PBE0 predicts that TiSiO4 (titanium orthosilicate) (#3) has a theoretical minimum vertical band gap of 6.505 eV.

GFN1-xTB (tight binding) gives WMoS4 (P-6m2) (+1% biaxial strain in the (0001) plane) (remark: doubtful: it relaxed to a cell whose proportions differ from the given one's by over 8%) a theoretical minimum vertical band gap of 1.012 eV. As measured, unstrained WMoS4 (alloy, P63/mmc) has a smallest direct gap of 1.85 eV (photoluminescence).

optB88-vdW predicts that GaTlSeTe (#160) (remark: doubtful: the gap is so narrow that the bands may be crossed or inverted) has a theoretical minimum vertical band gap of 0.109 eV.

HSE06 gives Ti2ZrHfO8 (#21) a theoretical minimum vertical band gap of 3.780 eV.

GW (G0W0 from PBEsol) predicts that GaInSc2O6 (#187) has a theoretical minimum vertical band gap of 4.111 eV.

HSE06@PBE predicts that Sn3CdO4 (C2/m) has a theoretical minimum vertical band gap of 1.869 eV.

HSE06@PBE gives BiNbO4 (P-1) a theoretical minimum vertical band gap of 4.243 eV. As measured, it has a band gap of 3.36 eV (powder, diffuse reflectance).

LDA gives Al2Mg3N4 (#15) (+2.4% uniaxial deformation along [100], cell otherwise fixed) a theoretical minimum vertical band gap of 2.764 eV.

WC gives TaPb2ScO6 (#38) (+1% uniaxial deformation along [001], cell otherwise fixed) a theoretical minimum vertical band gap of 2.656 eV.

HSE06@PBE gives HfO2 (P42/nmc) (at 12 GPa) a theoretical minimum vertical band gap of 6.525 eV. As measured, HfO2 (phase not stated) at ambient pressure has a smallest direct gap of 5.9 eV.

PBE gives SbNbO4 (#52) a theoretical minimum vertical band gap of 2.677 eV. Experimentally, SbNbO4 (Pna21) has a band gap of 3.1 eV (powder).

PBE predicts that Al3P2As (#119) has a theoretical minimum vertical band gap of 1.881 eV.

HSE06 predicts that CuPt-type In0.5Ga0.5P has a theoretical minimum vertical band gap of 1.363 eV. Experiment gives it a band gap of 1.85 eV (CuPt-ordered, 298 K, ordered alloy, smallest gap observed).

PBEsol predicts that SrHfC3N6 (R3) (+2.25% shear strain between [0001] and [1-100]) has a theoretical minimum vertical band gap of 3.634 eV.

HSE06@PBE gives ordered Ga0.625Al0.375N (#156) a theoretical minimum vertical band gap of 3.885 eV.

B3LYP gives Cs2AuInBr6 (Fm-3m) (remark: doubtful: the k-mesh, or the interpolation on it, may be too coarse) a theoretical minimum vertical band gap of 0.630 eV.

HSE06@PBE gives GaMg6LiO8 (#123) (+2% uniaxial strain parallel to [110]) a theoretical minimum vertical band gap of 4.406 eV.

PBE0@PBE predicts that In3P2As (#156) has a theoretical minimum vertical band gap of 1.544 eV.

HSE06 predicts that ordered Hf0.5Zr0.5O2 (#12) has a theoretical minimum vertical band gap of 5.973 eV.

PBE0@PBE gives SnSi3C4 (P-43m) (+1% biaxial strain in the (111) plane, other dimensions held) a theoretical minimum vertical band gap of 3.086 eV.

HSE06@PBE gives SnZnMgGeO6 (#146) a theoretical minimum vertical band gap of 4.367 eV.

PBEsol predicts that TaO2F (tantalum dioxide fluoride) (#123) has a theoretical minimum vertical band gap of 2.436 eV. Experimentally, TaO2F (Pm-3m) has an optical gap of 4.1 eV (powder, diffuse reflectance).

HSE06 gives HgCdSSe (#156) (+1.6% uniaxial deformation along [0001], cell otherwise fixed) a theoretical minimum vertical band gap of 0.466 eV.

LDA gives an ultrathin sheet of TiPbBr6 (uniaxial strain ε_xx = +1.6%, x ∥ shortest lattice vector) a theoretical minimum vertical band gap of 1.416 eV.